Computed values

PBE gives a nanosheet of ordered TiS1.5Se0.5 (remark: doubtful) an E_vac − E_VBM of 6.38 eV.
In the lab, PdSe2 (Pbca) shows a volume of 21.20 Å³/atom (diffraction). LDA predicts that palladium diselenide (PdSe2) (Pa-3, #205) has a volume per atom of 18.9 Å³/atom.
As measured, unstrained SiC (R3m) has a volume of 10.36 Å³/atom (diffraction). CHGNet 0.3.0+D3(BJ) (machine-learned potential) predicts that 4H-silicon carbide ((0001) biaxial strain, ε = -0.75%) has a volume per atom of 10.2 Å³/atom.
r2SCAN gives ordered Ge0.75Si0.25O2 (C2, #5) ((001) biaxial strain, ε = +1%) an effective mass of electrons of 0.50 m₀.
r²SCAN+D3(BJ) gives WTaSe2Te2 (P-6m2) a volume per atom of 23.7 Å³/atom.
WC gives Al2Ni9Pd (P4/mmm, #123) ((001) biaxial strain, ε = -2%) a N(E) within ~0.4 eV of E_F of 1.139 states/eV per atom, a spin polarisation of the electronic states near the Fermi level of -31.95 % and a maximum local spin moment of 0.452 μB.
Measurements on HfFe2 (Fd-3m) find a net moment of 1.12 μB/atom (at 4.2 K). PW91 gives HfFe2 (Fd-3m) a magnetization M of 0.99 μB/atom.
AM05 gives ClPSc2 (Fmmm, #69) a N(E) within ~0.2 eV of E_F of 0.750 states/eV per atom.
r2SCAN gives B2AlSb3 (Imm2) a volume per atom of 21.6 Å³/atom.
r2SCAN gives AsNa6O8Sb (P23, #195) a volume per atom of 14.3 Å³/atom.
GW (G0W0 from PBE) gives PZT 50/50 (Pb2ZrTiO6) (P4mm, #99) a calculated electronic band gap of 3.57 eV.
Experiment gives Ga1.5Al0.5O3 (alloy, monoclinic beta, C2/m) a band gap of 5.15 eV (film, XPS energy loss onset). HSE06@PBE gives ordered Ga1.5Al0.5O3 (Cm, #8) (uniaxial [010] strain of +2%) a calculated smallest direct gap of 4.420 eV.
TPSS predicts that AlBN2 (R3m) (-2% biaxial strain in the (0001) plane) has a strain energy E_s of 12.71 meV per atom and an average in-plane normal stress (+ tensile, − compressive) of -12.43 GPa.
PBEsol gives Ca2NF (P-3m1) a formation energy of -2.03 eV/atom.
MACE-MPA-0 (machine-learned potential) gives In4Ga2As3Sb3 (Amm2) (+4.5% shear strain between [100] and [010]) a strain energy E_s of 2.827 meV per atom and a shear stress σ_s of 0.776 GPa.
PBE+U gives CuF6FeRb (C2/c, #15) a magnetization M of 0.00 μB/atom.
PBEsol gives Sn2Ge3SiN8 (Cm) (+2.4% uniaxial strain along [001], other dimensions held) a calculated electronic band gap of 0.83 eV.
HSEsol predicts that Pb2TiSnO6 (P4mm) has a calculated smallest direct gap of 3.239 eV.
rev-vdW-DF2 gives CoNiI4 (C2/m) (+3% biaxial strain in the (100) plane) a volume per atom of 28.9 Å³/atom.
Measurements on AgCl (Fm-3m) find a volume of 21.33 Å³/atom (diffraction). LDA predicts that TlI-type silver chloride (Cmcm, #63) has a volume per atom of 18.6 Å³/atom.
PET-OMat-S (machine-learned potential) predicts that cobalt monohydride (CoH) (Fm-3m, #225) has an isotropic aggregate V_P of 6.800 km/s, an aggregate shear-wave velocity V_S of 3.900 km/s and a Debye temperature from elastic wave velocities of 697.6 K.
As measured, TiN (Fm-3m) has a formation enthalpy of -80 kcal/mol (298 K). PBEsol predicts that TiN (F-43m) has a formation energy of -1.57 eV/atom.
r2SCAN predicts that N3NbTa2 (Imm2, #44) ((001) biaxial strain, ε = -1.2%) has a cell length a of 5.758 Å, a b of 8.924 Å, a c-axis lattice parameter of 5.258 Å, a density of 12.21 g cm⁻³, an average nearest-neighbor distance ⟨d_NN⟩ of 2.073 Å and a shortest Ta nearest-neighbour distance of 2.030 Å.
HSE06@PBE predicts that AlPS4 (P-42c) (+3% biaxial strain in the (001) plane, other dimensions held) has a calculated electronic band gap of 3.67 eV.